Simulation summary

Formula; Space group; Case; Theory; Calculated band gap Eg [eV]; measured
In4ZrSc5(110) surface; P4/mmm; 9.3 Å film; optB88-vdW; 0.00; -
Bi4Sb2S2Te7; P1; atomically thin sheet, 1 layer; HSE06+D3(BJ); 1.21; -
Sn5In; Cmmm; -; HSE06 hybrid DFT; 0.00; -
orthorhombic perovskite InBiO3(100) surface; Pna21; 11.9 Å film; HSE06 hybrid DFT; 3.70; -
VO(001) surface; P4/nmm; 8.9 Å film; DFT (PBEsol); 0.00; -
RuNbTa; Fmm2; -; DFT-LDA; 0.00; -
delafossite AgInO2; R-3m; -; PBE0; 2.33; band gap 2.05 eV (3-layer polytype, powder, diffuse reflectance)
AlCu4; P-3m1; -; HSE12s; 0.00; -
Sn7Ni4Sr4Si; Cm; -; DFT (PBEsol); 0.00; -
GeP; R-3m; -; DFT-LDA; 0.00; GeP (C2/m): band gap 0.9 eV
InAuMgCa; -; thin film exposing the (110) face, about 12 Å thick (on the ordered crystal's own axes), with Cd for the outermost In; optB88-vdW; 0.00; -
In5CN4; I4/m; -; r2SCAN meta-GGA; 0.00; -
RbK4CuSb2; R-3m; -; HSE06 hybrid DFT; 1.41; -
Al2CuNi2Ti(010) surface; Amm2; 8.5 Å film; r2SCAN meta-GGA; 0.00; -
TaWC2; P-6m2; -; SOGGA; 0.00; -
Sr2P(001) surface; Fd-3m; 12.5 Å film; optB88-vdW; 0.00; -
ordered Mg0.5Cd0.5Te(110) surface; Pmc21; 15.8 Å film; HSE06 hybrid DFT; 2.54; -
Sn2Al3RhY3(10-10) surface; P-62m; 18.6 Å film; HSE06 hybrid DFT; 0.00; -
Na2RbCsS2; P4mm; -; HLE17; 3.48; -
Ba2Ca2SbBiS; I4mm; -; r2SCAN+SOC; 0.45; -
MgYSc4; P4/mmm; (110) surface, 9.4 Å film; HSE03; 0.00; -
Au5Hf3(110) surface; P4/mmm; 7.4 Å film; r2SCAN+rVV10; 0.00; -
GaInYLa; -; thin film exposing the (110) face, about 8 Å thick, with Pb for the outermost In; HISS+SOC; 0.00; -
MnRhTe; -; (110) film, about 11 Å thick (on the ordered crystal's own axes); HSE06 hybrid DFT; 0.00; -
AlNaSe2(010) surface; C2/c; 13.2 Å film; SCAN; 3.36; -
IrLa3; -; thin film exposing the (100) face, about 11 Å thick, with Ce for the outermost La; DFT (PBEsol); 0.00; -
HfTlS2F(010) surface; P21/m; 12.7 Å film; DFT (PBEsol); 1.11; -
Cd2NaKSb2(11-20) surface; P-3m1; 4.8 Å film; HSE06 hybrid DFT; 1.36; -
SnHfSr2O6(100) surface; I4/m; 5.7 Å film; DFT-LDA; 2.96; -
Cu2BaGe; C2/m; -; HSE06 hybrid DFT; 0.00; -
Ni2Pd3; C2/c; -; HSE06 hybrid DFT; 0.00; -
GaTlSe2; I4/mcm; -; evGW0@PBEsol; 1.16; GaTlSe2 (monoclinic, C2/c): band gap 1.95 eV (indirect)